First-principles data

At the LDA level, the (001) face of γ-TiCu [P4/nmm] (5.8-Å-thick slab) (remark: doubtful: it includes the strain energy of another functional's geometry) shows a γ_surf of 3.03 J m⁻².

According to r2SCAN, CsKPdCl4 [Imma] (remark: doubtful: it includes the strain energy of another functional's geometry) has a Cs2PdCl4–K2PdCl4 mixing energy (P4/mmm endmembers as reference) of 10.90 meV per atom.

At the LDA level, ordered Sb0.5As1.5In [P-6m2] shows a density of states N(E) averaged over approximately EF ± 0.4 eV of 0.407 states/eV per atom.

At the PBEsol level, an atomically thin sheet of MoW2S3Se3 shows a formation energy per atom of -0.78 eV atom⁻¹.

According to LDA, an atomically thin sheet of ScSbSe2Te [R3m] (number of layers: 1) (remark: doubtful) has an ionization potential (IP) of 4.74 eV.

At the PBEsol level, a strontium substitutional on sodium in NaI [I4/mmm] (1-in-16 doping, with -1.2% equibiaxial strain parallel to (001)) shows a substitutional energy of 0.84 eV.

According to LDA, the (100) face of α-cristobalite-like CO2 (4.0-Å-thick slab) has a calculated smallest direct gap of 4.488 eV.

At the r2SCAN level, Sb substituting for Si (site 2 of 2) in SnSi3O8 [P2/m] (1 in 12) shows a substitutional energy of 6.62 eV.

At the SevenNet-0+D3(BJ) (machine-learned potential) level, ordered Si0.5Ge0.5O2 [Pnc2] shows a GeO2–SiO2 mixing energy (Pbcn endmembers as reference) of 23.43 meV per atom.

At the WC level, HfWO4 [Pmmm] shows a density of states N(E) averaged over approximately EF ± 0.4 eV of 0.494 states/eV per atom.

At the rev-vdW-DF2 level, a neutral Ge vacancy (site 1 of 8) in Ge4Si3 [R3m] (42-atom cell, Ge-rich) (remark: doubtful: it includes the strain energy of another functional's geometry) shows a defect formation energy of 1.95 eV.

According to HSE06@PBE, ordered Ga0.8Al0.2P0.6Sb0.4 [Cm] has a calculated energy band gap of 1.09 eV.

According to PBE, the (110) face of cubic GaAs (22.4-Å-thick slab) has a calculated energy band gap of 0.58 eV. Experimentally, bulk GaAs (F-43m) has a band gap of 1.43 eV (bulk).

According to PW91, a cerium substitutional on silicon (site 1 of 2) in α-Si3N4 (1/12 substitution) has a calculated width of the largest electronic gap close to EF of 1.457 eV and a calculated E_LUMO − E_HOMO of 1.457 eV. Measurements on undoped Si3N4 (P31c) find an optical gap of 5.6 eV (powder, diffuse reflectance edge).

According to PET-MAD-S 1.6+D3(BJ) (machine-learned potential), ordered Hf0.5Ti0.5Cl4 [P2] has a volume per atom of 26.0 Å³ per atom.

According to MACE-MPA-0 (machine-learned potential), Zn12SeSTe10 [P1] has a polycrystalline shear modulus in the Voigt-Reuss-Hill approximation of 21.17 GPa, a Hill Young's modulus EH of 55.22 GPa, a maximum phonon frequency at Γ (simulation cell) of 257.6 1/cm, a Zn6SeTe5–Zn6STe5 mixing energy (C2 endmembers as reference) of -0.093 meV per atom, a Poisson's ratio (Voigt–Reuss–Hill average) of 0.304 and a longitudinal sound speed in the polycrystalline material of 3.770 km/s.

According to PBE, a film with its surfaces parallel to the (111) planes of ScPt3 (around 9 Å in thickness) has a vacuum work function of 4.86 eV.

According to EAM (force field), the (100) face of WPt3 [I4/mmm] (7.8-Å-thick slab) has a γ_surf of 2.17 J m⁻².

At the PW91 level, ZrSi2-type HfSi2 shows a density of states N(E) averaged over approximately EF ± 0.2 eV of 0.238 states/eV per atom.

At the PBEsol level, the (11-20) face of α-LiAlO2 (8.4-Å-thick slab) shows an ionization potential (IP) of 5.87 eV.

At the PBEsol level, In5As3Sb2 [Cm] shows a calculated energy band gap of 0.00 eV. In experiments on InAs0.6Sb0.4 (random alloy without CuPt ordering, F-43m), the band gap is 0.12 eV (film, 13 K, photoluminescence).

At the PBEsol level, the (11-20) face of PbSnO2 [R3m] (5.7-Å-thick slab) shows a calculated smallest direct gap of 1.055 eV.

At the PBE+D3(BJ) level, an atomically thin sheet of ordered In0.5Ga0.5Se [R3m] (2-layer stack) (remark: doubtful) shows an ionization potential (IP) of 5.37 eV.

According to PBEsol, Al5AsSb4 [Cm] has a formation energy per atom of -0.16 eV atom⁻¹.